Computed values

At the HSE06@PBE level, hexagonal HgO shows a calculated smallest direct gap of 2.362 eV.
According to LAK, CsSnClI2 [Pmmm, no. 47] (-1.5% uniaxial strain along [010], other dimensions held) has an electron band mass of 0.87 m₀.
At the r2SCAN meta-GGA level, InNbO4 [Cmmm, no. 65] shows a hole effective mass mh* harmonically averaged over directions of 1.920 m₀.
According to DFT (PBE), In2NAs [P3m1, no. 156] (on the lattice of In2NP) has a density of states N(E) averaged over approximately EF ± 0.2 eV of 0.162 states/eV per atom and an average vF of 3.938 10⁵ m/s.
According to DFT (PBE), L12 Pt3Sn [Pm-3m, no. 221] (-1.5% biaxial strain in the (110) plane) has a density of states N(E) averaged over approximately EF ± 0.2 eV of 0.293 states/eV per atom and an average vF of 3.143 10⁵ m/s.
According to PET-OMat-S (machine-learned potential), Sc4CN3 [Pm-3m, no. 221] has a formation energy per atom of -1.51 eV per atom.
At the DFT (PBEsol) level, Ge2SiN4 [Cc, no. 9] (+1.5% biaxial strain in the (100) plane) (remark: doubtful) shows a hole effective mass mh* harmonically averaged over directions of 1.408 m₀ and a strain energy of 6.026 meV/atom.
At the PET-OMat-S (machine-learned potential) level, CdZn4O5 [I-4m2, no. 119] shows a lowest Γ-point phonon frequency excluding acoustic modes (imaginary reported as negative) of 59.15 cm^-1.
Measurements on TiO2 (phase not stated) find a formation enthalpy of -938.7 kJ/mol (298 K). According to DFT (PBE), TiO2 [P3221, no. 154] has a formation energy per atom of -3.02 eV per atom.
At the DFT (PBE) level, HfZrVTe6 [P3m1] (+3% uniaxial strain along [1-100]) shows a magnetic moment of 0.15 μ_B/atom.
According to HSE06 hybrid DFT, a freestanding sheet of YSb3Te6 (remark: doubtful) has a conduction band minimum below the vacuum level of 4.32 eV.
According to SevenNet-l3i5 (machine-learned potential), HgCuAl2O4 [P-6m2, no. 187] has an arithmetic mean of the Voigt and Reuss shear moduli of 48.33 GPa, a polycrystalline Young's modulus (Hill) of 129.5 GPa, an elastic stiffness coefficient c11 of 271.5 GPa, an elastic stiffness coefficient c12 of 109.0 GPa, an elastic stiffness coefficient c13 of 37.77 GPa and an elastic stiffness coefficient c33 of 300.0 GPa.
According to DFT (PBE), HCdOBr [P63mc, no. 186] has a lowest Γ-point phonon frequency excluding acoustic modes (imaginary reported as negative) of 17.19 cm^-1, an average ε∞ of 3.990 and an isotropically averaged refractive index n(λ → ∞) of 1.998.
Experiment gives Sr2GaSbO6 (Fm-3m) a = 7.892 Å (cubic). Experiment gives Sr2GaSbO6 (tetragonal, I4/m) a density of 6.22 g/cm³. At the DFT (PBEsol) level, cubic double perovskite Sr2GaSbO6 shows a density of 6.273 g/cc, a mean nearest-neighbour distance of 2.131 Å, a lattice parameter a of 7.883 Å and a minimum nearest-neighbour distance for Ga of 1.966 Å.
According to DFT-LDA, a freestanding sheet of Re2Se3Te has a density of states N(E) averaged over approximately EF ± 0.2 eV of 0.287 states/eV per atom.
According to DFT (PBE), BeAl2P2S [P-6m2, no. 187] has a formation energy per atom of -0.31 eV per atom.
According to DFT (PBEsol), tetragonal AgNbO3 (+2% biaxial strain in the (001) plane, other dimensions held) has a mean nearest-neighbour distance of 2.106 Å, a minimum first-shell distance around O of 1.975 Å and a largest O–ligand distance in the first coordination shell of 2.017 Å.
According to PBE+D3(BJ), InGaAlP3 [Imm2] (-1% biaxial strain in the (001) plane) has a cell volume per atom of 21.8 Å3/atom.
At the PET-OMat-S (machine-learned potential) level, EuGa2S2Se2 [Pm, no. 6] (+1.5% biaxial strain in the (001) plane) shows a cell volume per atom of 26.0 Å3/atom.
According to DFT (PBE), Bi3Fe3S8 [R-3m] has a cell volume per atom of 23.1 Å3/atom.
According to DFT (PBE), CaV2O6 [C2/m] has a calculated energy band gap of 2.69 eV.
At the EAM (force field) level, CuAl5 [Pmmn] shows a cell volume per atom of 14.7 Å3/atom.
In the lab, CdTe (F-43m) shows a volume of 34.01 Å³/atom (diffraction). According to MACE-MPA-0 (machine-learned potential), wurtzite CdTe [P63mc] has a cell volume per atom of 36.9 Å3/atom.
At the r2SCAN meta-GGA level, W2MoSi6 [I4/mmm, no. 139] shows a lattice parameter a of 3.211 Å, a unit-cell parameter c of 23.42 Å, a density of 8.694 g/cc and a mean nearest-neighbour distance of 2.587 Å.